compound & space group & system & observed & theory & remark & result \\
\hline
indium monobismuthide & P6$_3$/mmc, hexagonal & - & - & DFT (LDA) & - & mean carrier speed at the Fermi energy 8.562 10⁵ m/s; relative energy E$_{rel}$ (reference: P4/nmm structure) 65.34 meV per atom \\
HfVCSi & R3m, rhombohedral & - & - & MACE-MPA-0 (machine-learned potential) & - & G$_{VRH}$ 58.61 GPa; Young's modulus (Voigt–Reuss–Hill average) 153.5 GPa; second-order elastic constant C$_{11}$ 245.3 GPa; second-order elastic constant C$_{12}$ 95.21 GPa; second-order elastic constant C$_{13}$ 95.10 GPa; second-order elastic constant C$_{33}$ 167.4 GPa \\
Cs$_2$Co$_3$ZrF$_{12}$ & R-3m, rhombohedral & - & - & PBE+U & - & enthalpy of formation -3.0 eV per atom \\
Mn$_2$NiCd & P4/mmm, tetragonal & - & - & DFT-PBE & - & DOS within ~0.2 eV of E$_F$ 0.736 states/eV per atom; mean carrier speed at the Fermi energy 3.720 10⁵ m/s; degree of spin polarisation around E$_F$ -46.55 %; maximum site-projected spin moment 3.589 Bohr magnetons \\
Sc$_3$InGa$_2$N$_6$ & Cm, monoclinic & - & - & DFT-PBEsol & - & distance from gallium to the closest atom in its first coordination shell 2.124 Å; longest Ga–neighbour distance in the first coordination sphere 2.177 Å \\
tungsten(IV) sulfide & - & 2D sheet, uniaxially strained by +0.5% along a shortest lattice vector & - & Stillinger-Weber (force field) & - & lowest ω$_{opt}$(Γ) (< 0 if imaginary) 276.6 1/cm \\
KMnS2 & C2/c & - & - & HSEsol & - & theoretical bandgap energy 0.7 eV \\
SrHfRu$_4$Si$_4$ & C2/m, monoclinic & (010) biaxial strain, ε = -1.6% & - & PET-MAD-S 1.6 (machine-learned potential) & - & mean atomic volume 16 Å^3/atom \\
L12 NbCo$_3$ & Pm-3m, cubic & - & - & SevenNet-0 (machine-learned potential) & - & mean atomic volume 12 Å^3/atom \\
SnGeO$_4$ & P2$_1$/c, monoclinic & (001) biaxial strain, ε = +0.5% & - & PET-MAD-S 1.6 (machine-learned potential) & - & mean atomic volume 11 Å^3/atom \\
In$_3$GaTe$_4$ & I422, tetragonal & - & - & PET-MAD-S 1.6 (machine-learned potential) & without LO-TO splitting & top zone-centre optical mode 184 1/cm \\
GaAl$_3$O$_6$ & R-3, rhombohedral & - & - & DFT-PBEsol & - & cell parameter a 4.848 Å; lattice parameter c 13.91 Å; crystal density 4.342 g cm⁻³; mean distance to the closest neighbouring atom 1.866 Å \\
rock salt tantalum(IV) carbide & - & external pressure of 10 GPa & - & DFT-PBE & without LO-TO splitting & top zone-centre optical mode 571 1/cm \\
Cd$_3$S$_2$Te & C2/m, monoclinic & shear strain of +0.75% between the [010] and [100] directions & - & DFT-PBE & - & theoretical bandgap energy 0.0 eV \\
tetragonal BaO2 & I4/mmm & -1% uniaxial strain along [100] & - & DFT-HSE06 & - & theoretical lowest direct band-gap energy E$_{dir}$ 3.752 eV \\
ScZnGaO$_4$ & R3m, rhombohedral & - & - & DFT-PBEsol & - & enthalpy of formation -2.2 eV per atom \\
Ti$_2$SnSiO$_8$ & Pmmm, orthorhombic & - & - & DFT-PBEsol & - & mean atomic volume 10 Å^3/atom \\
V$_3$Mn$_3$Sn$_2$ & Pm, monoclinic & -1% [010] uniaxial strain & - & DFT-PBEsol & - & DOS within ~0.2 eV of E$_F$ 0.796 states/eV per atom; degree of spin polarisation around E$_F$ 5.65 %; maximum site-projected spin moment 1.620 Bohr magnetons; energy relative to the unstrained structure 0.819 meV per atom; uniaxial tensile stress (negative in compression) -1.924 GPa \\
InGaAlAs$_3$ & P3m1, trigonal & - & - & PET-MAD-S 1.6 (machine-learned potential) & without LO-TO splitting & top zone-centre optical mode 378 1/cm \\
GaAl$_2$ & P-3m1, trigonal & (0001) biaxial strain, ε = -1.2% & - & PET-OMat-S (machine-learned potential) & - & lowest ω$_{opt}$(Γ) (< 0 if imaginary) 60.01 1/cm \\
dicesium tin hexaiodide & Fm-3m, cubic & - & volume 43.67 Å³/atom (293 K, diffraction) & DFT-PBE & - & mean atomic volume 49 Å^3/atom \\
Al2PAs & R3m & - & - & DFT-PBE & - & theoretical lowest direct band-gap energy E$_{dir}$ 2.105 eV \\
Sn$_2$GeSiO$_8$ & Cmm2, orthorhombic & (010) biaxial strain, ε = -1.2% & - & SevenNet-0 (machine-learned potential) & - & energy relative to the unstrained structure 5.210 meV per atom; mean biaxial stress (tension positive) -6.717 GPa \\
Mo$_3$InTe$_3$ & P6$_3$/m, hexagonal & - & - & DFT (LDA) & - & mean atomic volume 24 Å^3/atom \\
Y$_2$ScGaN$_4$ & R-3m, rhombohedral & - & - & DFT-PBE & - & enthalpy of formation -1.2 eV per atom \\
GaNi$_2$Al & Fm-3m, cubic & - & - & DFT-r2SCAN & - & bulk modulus B$_0$ 178 GPa \\
TiNbMo$_2$ & Imm2, orthorhombic & - & - & DFT-PBEsol & - & cell parameter a 3.156 Å; b 4.422 Å; lattice parameter c 9.099 Å; crystal density 8.699 g cm⁻³; mean distance to the closest neighbouring atom 2.692 Å; distance from titanium to the closest atom in its first coordination shell 2.719 Å \\
LiPbTiH$_6$ & F-43m, cubic & - & - & PET-OMat-S (machine-learned potential) & - & lowest ω$_{opt}$(Γ) (< 0 if imaginary) -273.1 1/cm \\
Na$_2$Mn$_3$TaO$_8$ & R-3m, rhombohedral & - & - & MACE-MPA-0 (machine-learned potential) & not the ground state; without LO-TO splitting & top zone-centre optical mode 669 1/cm \\
L12 Ni3Pt & Pm-3m & - & saturation moment per atom 0.415 μB (Cu3Au type, 0 K, ordered state) & DFT-r2SCAN & - & magnetic moment per atom 0.7 μB/atom \\
HfZrN$_2$ & R-3m, rhombohedral & (0001) biaxial strain, ε = -1.5% & - & PW91 & - & mean atomic volume 12 Å^3/atom \\
Hf$_2$NbN$_3$ & P-3m1, trigonal & +4.5% [0001] uniaxial strain & - & PET-OMAD-S (machine-learned potential) & - & mean atomic volume 11 Å^3/atom \\